First-principles data

Q: What does r2SCAN+D3 give for D-type erbium(III) sulfide?
A: The E_f is -2.42 eV per atom.

Task: estimate the HSE06 hybrid DFT result for OsO2 (space group P42/mnm).
Answer: computed bandgap energy 0.44 eV

Q: What does MS2 give for holmium manganite (HoMnO3) (space group P6_3cm)?
A: The effective isotropic shear modulus μ is 77.4 GPa, the Young's modulus (isotropic average) is 202 GPa, the isotropic Poisson's ratio is 0.306, the elastic tensor component C11 is 237 GPa, the elastic tensor component C12 is 120 GPa and the elastic tensor component C13 is 134 GPa.

In the lab, ZrO2 (monoclinic, P21/c) shows a highest zone-centre phonon of 753 cm⁻¹ (powder, Raman spectroscopy).
Task: estimate the HSE06+D3 result for cubic ZrO2 (space group Fm-3m) (remark: without LO-TO splitting).
Answer: maximum zone-center phonon frequency (no LO-TO splitting) 597 1/cm

Task: estimate the r2SCAN meta-GGA result for ZnIn2Te4 (space group I-4).
Answer: cohesive energy E_coh 2.70 eV per atom

Task: estimate the MS2 result for Bi7O5F11 (space group C2).
Answer: E_f -1.99 eV per atom

Task: estimate the B3LYP result for barium nickel tantalate (Ba3NiTa2O9) (space group P-3m1).
Answer: computed smallest direct gap 5.30 eV

When NbFeSb (F-43m) is measured, the Debye temperature is 375 K (polycrystal, calorimetric, C/T vs T² fit below 11 K).
Task: estimate the HSE06 hybrid DFT result for half-Heusler niobium iron antimonide.
Answer: Debye temp. 420 K